* PtRh [P-6m2]: r2SCAN (remark: without LO-TO splitting) top optical phonon 209 cm-1
* NbRh2Al3 [P4/mmm], ε_biax = +2% in the (001) plane: PET-OMat-S (machine-learned potential) (remark: without LO-TO splitting) top optical phonon 364 cm-1
* RbLiCl2 [P4/nmm]: r2SCAN (remark: without LO-TO splitting) top optical phonon 398 cm-1
* PtTe2 (platinum ditelluride) [Fd-3m]: PBEsol (remark: without LO-TO splitting) top optical phonon 179 cm-1
* zinc-blende indium monophosphide, [110], [001] shear strain component = +3.6%: r2SCAN (remark: without LO-TO splitting) top optical phonon 299 cm-1; vs experiment: InP (F-43m): highest zone-centre phonon 304 cm⁻¹ (at room temperature, by Raman scattering, on a single crystal)
* Ta2Al3In [Fmmm]: PBEsol (remark: without LO-TO splitting) top optical phonon 350 cm-1
* SnTe (tin monotelluride) [Cmcm]: optB88-vdW (remark: without LO-TO splitting) top optical phonon 181 cm-1
* NbAsS [Immm], +3% uniaxial strain along [001], other dimensions held: SevenNet-0 (machine-learned potential) (remark: without LO-TO splitting) top optical phonon 284 cm-1
* Ru2AuAl3 [P4/mmm]: PET-OMat-S (machine-learned potential) (remark: without LO-TO splitting) top optical phonon 406 cm-1
* Mg2Pd2Al [Immm], +1.5% uniaxial deformation along [001], cell otherwise fixed: EAM (force field) (remark: doubtful: it relaxed to a cell whose proportions differ from the given one's by over 8%; without LO-TO splitting) top optical phonon 295 cm-1
* CrLi8 [I4/mmm], lattice fixed to that of CrAu8: MACE-MPA-0 (machine-learned potential) (remark: without LO-TO splitting) top optical phonon 350 cm-1
* MoRu7 [P-6m2]: PBEsol (remark: without LO-TO splitting) top optical phonon 261 cm-1